Simulation summary

Crystal & Space group & Case & Method & Remark & Result & observed \\
\hline
FeB$_2$ (iron diboride) & #59 & - & PET-OMat-S (machine-learned potential) & - & heat of formation -0.27 eV atom⁻¹ & - \\
TaMo2Si2C5 & P3m1 & - & PBEsol & - & volume per atom 11.9 Å³/atom & - \\
Fe$_2$Co$_3$ & #156 & - & TASK & - & calculated band gap E$_g$ 0.00 eV & - \\
ilmenite cadmium metastannate & - & under uniaxial strain of +1.2% in the [1$\bar{1}$00] direction & HSE06 & - & volume per atom 13.0 Å³/atom & - \\
Rh$_4$AgCu & #38 & - & PET-OMat-S (machine-learned potential) & - & incompressibility 188 GPa & - \\
NaIrS$_2$ & #164 & - & HISS & - & calculated band gap E$_g$ 2.88 eV & - \\
MoMnAs & P-43m & - & PBEsol+DMFT & - & maximum PM-phase persistent d-shell moment 0.127 Bohr magnetons; instantaneous d-shell moment (maximum over sites) 1.936 Bohr magnetons; quasiparticle mass enhancement factor m*/m$_b$ 1.230 & - \\
NaAlSiS$_4$ & #82 & - & MS0 & - & volume per atom 23.6 Å³/atom & - \\
pyrite-type platinum diphosphide & #205 & - & GW (G0W0 from PBEsol) & - & calculated band gap E$_g$ 1.67 eV & - \\
Mn3Cu3Se8 & R-3m & spins 120° order & HSE06 & - & largest atomic spin magnetic moment 3.497 Bohr magnetons & - \\
Cu2HfSSe2 & C2/m & - & MACE-MPA-0 (machine-learned potential) & without LO-TO splitting & highest Γ-point phonon frequency 284 cm-1 & - \\
BaSrIn2P2 & P-3m1 & - & MACE-MPA-0 (machine-learned potential) & - & volume per atom 29.6 Å³/atom & - \\
Y$_2$OsPt$_3$Si$_4$ & #115 & - & r²SCAN & - & calculated band gap E$_g$ 0.00 eV & - \\
Ba2InSnAs & P21/m & - & HSE06 & - & calculated band gap E$_g$ 0.17 eV & - \\
EuAg$_2$Si$_2$ & #139 & - & MS-PBEl & - & near-Fermi-level density of states (DOS, window half-width ≈ 0.2 eV) 1.244 states/eV per atom; spin polarization ratio near the Fermi energy 78.40 %; largest atomic spin magnetic moment 6.479 Bohr magnetons & - \\
Pt$_2$Al$_3$ & #164 & under uniaxial strain of +1.2% in the [0001] direction & MEAM (force field) & - & strain energy per atom 1.710 meV per atom; tension-positive uniaxial stress 2.750 GPa & - \\
Cs$_2$MgGe & #63 & - & MACE-MPA-0 (machine-learned potential) & - & volume per atom 44.6 Å³/atom & - \\
Ti$_2$MoN$_3$ & #71 & at a pressure of 6 GPa & PBEsol & - & near-Fermi-level density of states (DOS, window half-width ≈ 0.2 eV) 0.439 states/eV per atom & - \\
C7H3F2As & P21/m & - & PET-MAD-S 1.6+D3(BJ) (machine-learned potential) & doubtful: it relaxed to a cell whose proportions differ from the given one's by over 8% & isotropic shear modulus μ (Hill approximation) 3.67 GPa; E$_{Hill}$ 9.47 GPa; VRH Poisson's ratio 0.290 & - \\
alpha-PbO2-type tin dioxide & - & under uniaxial strain of +2.4% in the [001] direction & PBEsol & - & volume per atom 12.1 Å³/atom & unstrained SnO2 (P42/mnm): volume = 11.92 Å³/atom (diffraction) \\
OsS$_2$Br$_{12}$ & #12 & - & rVV10 & - & net magnetization 0.13 μB per atom & - \\
Rh$_5$NiCu$_4$ & #156 & - & HSE06 & - & calculated band gap E$_g$ 0.00 eV & - \\
SrSc$_2$S$_3$O & #36 & biaxially strained by +2.25% in the (001) plane & vdW-DF2 & - & calculated band gap E$_g$ 1.24 eV & - \\
La$_3$Pt$_3$InGaSn & #6 & - & HSE06 & - & volume per atom 23.1 Å³/atom & - \\